Calculations on substitutional Gd on the Ti site in L10 TiAl (1-in-16 replacement) with DFT-PBEsol yield a ΔE_sub of 1.0 eV. Calculations on MgSc2Co (space group P4/mmm) with PET-OMat-S (machine-learned potential) yield a softest optical mode frequency at q = 0 (negative if unstable) of 128.5 cm⁻¹. As measured, Sc2Te3 (Fddd) has a volume of 29.41 Å³/atom (298 K, diffraction). With DFT-PBEsol, we obtain for Sc2Te3 (space group Fddd) a volume per atom of 28 Å3/atom. Calculations on the (1 0 0) TaNi5 surface (space group C2/m) (7.6 Å slab) with EAM (force field) yield a surface energy σ of 2.0 J/m^2.